Simulation summary

r²SCAN predicts that NiAs-type cobalt monoantimonide has a formation energy of -0.03 eV atom⁻¹. In experiments on CoSb (P63/mmc), the formation enthalpy is -41.8 kJ/mol (γ).
r²SCAN predicts that Ba2 Co1 Ni1 O5 (C2) has a maximum spin polarization of the current over all directions of 0.0 %, a max. AM spin splitting of 0.00 eV, an average altermagnetic (AM) splitting of opposite-spin bands of 0.000 eV and an energy of the lowest non-altermagnetic order relative to the lowest altermagnetic order of -7.8 meV per magnetic atom.
r2SCAN+rVV10 gives N3 V1 Zn2 (Cmc2<sub>1</sub>) a magnetic moment per atom of 0.00 μB/atom.
r2SCAN+rVV10 gives Cs2 F4 Hg1 (I4/mmm) a V/N of 21.8 Å³/atom.
HSE06+D3 gives Tl3LuO4 (P3m1) a calculated lowest direct bandgap of 1.82 eV and a ρ of 10.87 g/cc.
r²SCAN gives Au3 Mg4 Sc1 (Pbam) a ρ of 8.04 g/cc, a decomposition energy ΔE<sub>d</sub> (compound minus competing phases) of 34 meV atom⁻¹, a cohesive energy per atom of 3.22 eV atom⁻¹ and an electronic density of states at the Fermi level N(E<sub>F</sub>) of 0.51 per eV per atom.
an optimally tuned hybrid with spin-orbit coupling gives Cu3 P1 S3 Se1 (Pmn2<sub>1</sub>) a calculated bandgap energy of 1.97 eV. Experimentally, it has a band gap of 2.06 eV (photoelectrochemical analysis).
r2SCAN+rVV10 predicts that H3 Mo1 O3 (P-1) has a formation energy of -1.31 eV atom⁻¹.
r2SCAN+U+rVV10 gives Br4 Cr1 Fe1 (P2/c) a magnetic moment per atom of 0.00 μB/atom.
r²SCAN gives Al1 Nb1 Ni1 (Cmcm) a maximum local magnetic moment of 0.38 Bohr magnetons, a magnetisation μ<sub>0M</sub> of 0.23 T and a magnitude of the spin polarisation of the Fermi-level density of states of 15 %.
r²SCAN predicts that Na1 O6 Sb1 Sr1 Zr1 (F-43m) has a calculated bandgap energy of 4.39 eV.
r2SCAN+U+rVV10 predicts that K3Mn2Br7 (P63) has a ρ of 3.38 g/cc and a decomposition energy ΔE<sub>d</sub> (compound minus competing phases) of 25 meV atom⁻¹.
GGA-PBE predicts that europium ditelluride (I4/mcm) has a magnetic moment per atom of 0.00 μB/atom.
r²SCAN predicts that Li2BeH4 (R-3) has a V/N of 9.0 Å³/atom. In the lab, Li2BeH4 (P21/c) shows a volume of 8.76 Å³/atom (293 K, diffraction).
r2SCAN+U predicts that O10 P1 Pb1 V3 (P1) has a ρ of 4.16 g/cc and a decomposition energy ΔE<sub>d</sub> (compound minus competing phases) of 17 meV atom⁻¹.
GGA-PBE predicts that Mn1 O8 Ti2 V1 (Cm) has a formation energy of -2.50 eV atom⁻¹.